Ba2YTaO6 (Fm-3m): calculated and measured properties

Bulk modulus: calculated: r2SCAN meta-GGA 151 GPa; DFT (PBEsol) 150.4 GPa; PET-OMAD-S (machine-learned potential) 142.5 GPa; PET-MAD-S 1.6 (machine-learned potential) 139.6 GPa | experiment: 157 GPa (powder, synchrotron X-ray diffraction in a diamond anvil cell)
Lattice constant a: calculated: PBE0 8.442 Å; r2SCAN+D3 8.436 Å; r2SCAN meta-GGA 8.462 Å; r2SCAN+rVV10 8.433 Å; revPBE 8.564 Å; HSE06 hybrid DFT 8.443 Å; BLYP 8.598 Å; PBE+D3 8.46 Å; DFT (PBE) 8.511 Å; r2SCANh 8.442 Å; DFT-LDA 8.341 Å; DFT (PBEsol) 8.415 Å; B3LYP 8.523 Å; HSE06+D3 8.374 Å | experiment: 8.42 Å (laboratory powder X-ray diffraction); 8.435 Å (diffraction); 8.423 Å (powder, X-ray diffraction)
Band gap: calculated: GW (G0W0@PBE) 4.80 eV; r2SCAN+D3 4.02 eV; r2SCAN meta-GGA 4.00 eV; DFT (PBEsol) 3.41 eV; HSE06 hybrid DFT 4.98 eV; DFT-LDA 3.36 eV; HSE06, corrected for spin-orbit coupling 4.93 eV; revPBE+D3 3.53 eV; WC 3.38 eV; r2SCAN+rVV10, corrected for spin-orbit coupling 3.93 eV; PBE0 5.75 eV; revPBE 3.46 eV; GW (G0W0@PBEsol) 4.90 eV; r2SCAN+rVV10 4.00 eV | experiment: 4.6 eV (powder, diffuse reflectance)
Static dielectric constant: calculated: DFT (PBE) 60.96 | experiment: 37.3 (ceramic, microwave frequency)